DFT results

crystal	symmetry	system	functional	remark	result	experiment
L12 GaNi3	-	-	WC	-	density of states within about 0.2 eV of the Fermi level 1.084 states/eV per atom; mean Fermi velocity 2.170 10⁵ m/s; spin polarisation near the Fermi level -22.50 %; largest spin moment on one atom 0.186 μB	-
Rh3TaTi2	P4/mmm, #123	-	HSEsol	-	density of states within about 0.2 eV of the Fermi level 0.617 states/eV per atom	-
CoNiPt2	P4/mmm, #123	-	hybrid DFT (HSE06)	doubtful	formation energy -0.40 eV per atom	-
LuGe2TaO8	I-4	-	PET-MAD-S 1.6 (machine-learned potential)	-	volume 10.3 Å³ per atom	-
Al2Ge2La	P-3m1, #164	-	DFT (r2SCAN)	-	lowest optical phonon at the zone centre (negative if imaginary) 101.1 cm⁻¹	-
Ti4AlN2S	P-6m2	-	HSE12s	-	bulk modulus 187 GPa	-
alpha-diplatinum silicide	-	(100) in-plane biaxial strain of -1.2%	hybrid DFT (HSE06)	-	density of states within about 0.2 eV of the Fermi level 0.213 states/eV per atom; mean Fermi velocity 12.06 10⁵ m/s; energy relative to the unstrained cell 4.386 meV/atom; mean in-plane stress, positive in tension -3.805 GPa	-
Zn2Cd4SeTe5	P3m1	+3% biaxial strain in the (0001) plane	BEEF-vdW	-	volume 35.1 Å³ per atom	-
ordered In0.8Ga0.2As	I-4, #82	-	DFT (r2SCAN)	without LO-TO splitting	highest zone-center phonon 241 cm⁻¹	In0.8Ga0.2As (alloy, F-43m): highest zone-centre phonon = 250 cm⁻¹ (far-infrared reflectivity)
Hf2InC (hafnium indium carbide)	R3m, #160	-	mBEEF	-	calculated band gap 0.00 eV	Hf2InC (211 MAX phase, P63/mmc): band gap = 0 eV (a metal, no gap)
1T-ZrTe2	P-3m1	+1.5% uniaxial strain along [1-100]	DFT-LDA	-	lowest optical phonon at the zone centre (negative if imaginary) 103.5 cm⁻¹	-
CdLa3O	Pm-3m, #221	-	OFR2	doubtful	density of states within about 0.2 eV of the Fermi level 0.653 states/eV per atom	-
Pb6HgS6Se	R3m	-	hybrid DFT (HSE06)	without LO-TO splitting	highest zone-center phonon 252 cm⁻¹	-
GaO3Sb	Pcca, #54	-	DFT (r2SCAN)	-	electron effective mass 0.37 electron masses	-
Si3C2	Cm	-0.8% biaxial strain in the (001) plane	PET-OMAD-S (machine-learned potential)	-	volume 11.7 Å³ per atom	-
Pb2Y	Cmcm, #63	+1.5% (100) biaxial strain, out-of-plane dimension fixed	DFT (PBEsol)	-	lowest optical phonon at the zone centre (negative if imaginary) 32.06 cm⁻¹	-
Ag2BaSe4Si	I222, #23	-	SevenNet-0 (machine-learned potential)	-	formation energy -0.82 eV per atom	-
CoMn2Ni	P4/mmm, #123	in the CoPt2Ni lattice	DFT-LDA	-	magnetic moment 1.54 μB per atom	-
AlCaNi4	F-43m, #216	in the CaMgNi4 lattice	DFT (r2SCAN)	-	lowest optical phonon at the zone centre (negative if imaginary) 124.0 cm⁻¹	-
Br6Cs2GaNa	Fm-3m, #225	in the Cs2NaInBr6 lattice	DFT (PBEsol)	without LO-TO splitting	highest zone-center phonon 176 cm⁻¹	-
Zr4AgGa	I422	-1.6% uniaxial strain along [100]	r²SCAN+SOC	-	density of states within about 0.2 eV of the Fermi level 1.057 states/eV per atom	-
BSe (boron monoselenide)	R-3m, #166	-	r²SCAN+rVV10	-	volume 16.2 Å³ per atom	-
rhombohedral yttrium oxychloride	-	-	r²SCAN+D3(BJ)-ATM	-	volume 19.4 Å³ per atom	YOCl (P4/nmm): volume = 16.75 Å³/atom (diffraction)
orthorhombic silver aluminate	-	-3.6% (001) biaxial strain, out-of-plane dimension fixed	DFT (PBEsol)	-	lowest optical phonon at the zone centre (negative if imaginary) 52.93 cm⁻¹	-